First-principles data

1. Fe₇Ti₂ (Fmmm): MACE-MPA-0 (machine-learned potential) softest optical mode frequency at q = 0 (negative if unstable) 100.7 cm⁻¹
2. Ga₂O₈SbTa (Cmmm), pressure: 6 GPa: mBEEF calculated energy gap 2.35 eV
3. B₂CoO₆Sr₂ (C2/m): PBEsol+DMFT largest long-lived d-shell local moment in the paramagnetic state 2.869 Bohr magnetons, maximum equal-time d-shell moment 2.893 Bohr magnetons
4. S₅SeTeZn₇ (R3m), +1.5% [0001] uniaxial strain: DFT-r2SCAN calculated direct band gap 0.575 eV
5. CdO (Fm-3m), on the lattice of CaO: PET-OMat-S (machine-learned potential) K0 107 GPa [observed: unstrained CdO (Fm-3m): bulk modulus = 140 GPa]
6. ordered NbMo₀.₅W₀.₅Se₅ (P4̄m2): DFT-r2SCAN calculated energy gap 0.00 eV
7. C₆H₅BrN₂ (P1̄), pressure: 1 GPa: r²SCAN+D3(BJ) (remark: doubtful) me* 2.70 mₑ
8. C8H18N2Te4 (C2/m), -1.5% biaxial strain in the (100) plane: r²SCAN+D3(BJ) me* 1.36 mₑ
9. TaRu (P4/mmm), at 4 GPa: DFT-PBEsol volume per atom 15.3 Å³/atom [observed: TaRu (P4/mmm) at ambient pressure: volume = 15.37 Å³/atom (diffraction)]
10. Cd2Sn2PSb3 (C2), -2.4% biaxial strain in the (001) plane: DFT-r2SCAN (remark: doubtful: the gap is so narrow that the bands may be crossed or inverted) calculated energy gap 0.02 eV
11. Pt₂S₂Se₄Zr (P3m1): r²SCAN+D3(BJ) formation energy per atom -0.87 eV per atom
12. Al₃GaMn₃O₁₂Y (R3̄), up-up-down spin configuration: HISS calculated energy gap 5.41 eV
13. Au₂CuSb (P4/mmm): DFT-r2SCAN volume per atom 18.3 Å³/atom
14. AgC₂N₃ (Cmcm): DFT (LDA) volume per atom 12.4 Å³/atom [observed: AgC2N3 (Pnma): volume = 14.53 Å³/atom (diffraction)]
15. PdNiIn2Bi (P3m1), +2.25% biaxial strain in the (10-10) plane: DFT-PBEsol (remark: doubtful) ΔE vs. the undeformed cell 4.667 meV atom⁻¹
16. AlHBrI (P-3m1): HSE06+D3(BJ) volume per atom 19.1 Å³/atom
17. Zn3CdHg2S6 (P1): DFT-PBEsol formation energy per atom -0.58 eV per atom
18. Co₃Ni₂Y (P6/mmm), spin-parallel state: DFT (LDA) N(E) within ~0.2 eV of EF 1.255 states/eV per atom, spin polarization near the Fermi level -63.51 %, largest local magnetic moment (spin contribution) 1.451 Bohr magnetons
19. Fe₄Pd₃Pt (C2/m): DFT-PBEsol volume per atom 13.2 Å³/atom
20. NpCo2 (R-3m): PET-OMat-S (machine-learned potential) (remark: doubtful) formation energy per atom -0.07 eV per atom
21. MgPbSe₃Sn (P3m1): DFT-PBEsol shear modulus (VRH average) 28.97 GPa, Hill-averaged Young's modulus 74.42 GPa, elastic stiffness constant C11 91.00 GPa, elastic stiffness constant C12 35.70 GPa, elastic stiffness constant C13 44.45 GPa, elastic stiffness constant C33 87.01 GPa
22. ILiO₂Sr₂ (R3̄m): DFT-r2SCAN hole effective mass (harmonic mean over directions) 0.667 mₑ
23. AlNi₃U₂ (P6₃/mmc), [112̄0] axis strained by +2.4%, remaining dimensions unchanged: DFT (LDA) net magnetic moment μ 0.29 μB/atom
24. Al₂AsGaP₂ (I4mm), +1% (110) biaxial strain: PET-OMAD-S (machine-learned potential) volume per atom 17.1 Å³/atom
25. AlCa₂Cu₃Ge₄ (P4̄m2): LAK (remark: doubtful: it includes the strain energy of another functional's geometry) formation energy per atom -0.32 eV per atom
26. CaCuGa₂Pd (I4̄m2): DFT-PBEsol formation energy per atom -0.50 eV per atom
27. AsKSn (P6₃mc): GW (G₀W₀@PBEsol) calculated energy gap 0.50 eV [observed: optical gap = 0.65 eV (from a Tauc plot for an indirect gap, at an unstated temperature, by diffuse reflectance)]
28. Cl₄H₂Sn₂ (P2₁/c), pressure: 2 GPa: GLLB-SC me* 1.38 mₑ
29. BeMgMn₂Te₄ (R3m): DFT-PBEsol (remark: not the ground state) elastic stiffness constant C44 10.44 GPa, largest local magnetic moment (spin contribution) 4.354 Bohr magnetons, ν (Hill average) 0.359, polycrystalline P-wave velocity 3.584 km s⁻¹, shear sound speed (polycrystalline) 1.680 km s⁻¹, Debye temperature from elastic constants 183.5 K
30. CrFePt₆ (P4/mmm), +1.6% (110) biaxial strain: LDA (VWN) net magnetic moment μ 0.90 μB/atom
31. UIrGa5 (P4/mmm): DFT-HSE06 volume per atom 17.6 Å³/atom [observed: volume = 17.96 Å³/atom (diffraction)]
32. Ag₂AlS₂ScTe₂ (C2): PET-MAD-S 1.6 (machine-learned potential) volume per atom 27.1 Å³/atom